crystal, symmetry, case, functional, remark, result, observed
Cd2ZnTe3, "P3m1, trigonal", +0.5% isotropic strain within the (0001) plane, HSE06, -, "computed smallest direct gap 1.541 eV; energy relative to the unstrained cell 0.397 meV/atom; mean in-plane stress, positive in tension 0.381 GPa", -
Mg2GeS4, "Fd-3m, cubic", -, ωB97X, -, computed smallest direct gap 5.945 eV, -
InBiO4, Cmmm, -0.75% biaxial strain in the (001) plane, HISS, -, "computed smallest direct gap 2.251 eV; energy relative to the unstrained cell 1.254 meV/atom; mean in-plane stress, positive in tension -2.108 GPa", -
MgCN2, P63/mmc, +2.25% shear strain between [1-100] and [0001], OFR2, -, computed smallest direct gap 3.999 eV, -
Pb2GeTe2F2, "P-4m2, tetragonal", in the Ba2GeTe2F2 lattice, LC-ωPBE, -, computed smallest direct gap 4.707 eV, -
cooperite (PtS), -, -, TASK, -, computed smallest direct gap 0.994 eV, "band gap 1.4 eV (powder, diffuse reflectance)"
ordered Si0.4Ge0.6, "C2/m, monoclinic", -, HSE06, -, computed smallest direct gap 1.441 eV, -
Ag2CdPbS2Se2, "Fmm2, orthorhombic", sheared by +3.6% between the [100] and [010] axes, HSE12+SOC, doubtful, computed smallest direct gap 0.520 eV, -
MgBe2Se3, "Cc, monoclinic", in the MgBe2S3 lattice, RS-DDH, -, computed smallest direct gap 3.730 eV, -
ScBiO2I2, "P4mm, tetragonal", in the YBiO2I2 lattice, HSE06+D3(BJ), -, computed smallest direct gap 2.975 eV, -
LiSi2P3, "Imm2, orthorhombic", sheared by +0.75% between the [001] and [100] axes, SOGGA11-X, -, computed smallest direct gap 2.623 eV; energy relative to the unstrained cell 0.182 meV/atom; shear stress 0.410 GPa, -
ScZnAlO4, "R3m, rhombohedral", -2.4% strain applied along the [0001] axis, LDA, -, computed smallest direct gap 3.664 eV, -
NaCuHgSnSe4, "I-4, tetragonal", +2.4% isotropic strain within the (110) plane, HSE06, -, "computed smallest direct gap 0.810 eV; energy relative to the unstrained cell 6.508 meV/atom; mean in-plane stress, positive in tension 1.534 GPa", -
LaFClI, R3m, -1.5% biaxial strain in the (0001) plane, TPSSh, -, computed smallest direct gap 3.819 eV, -
Bi3AsS3Te3, "Pm, monoclinic", -, r2SCAN+D3(BJ), -, computed smallest direct gap 0.604 eV, -
Sr2Ge, "Fm-3m, cubic", -, DD-RSH-CAM, -, computed smallest direct gap 0.794 eV, -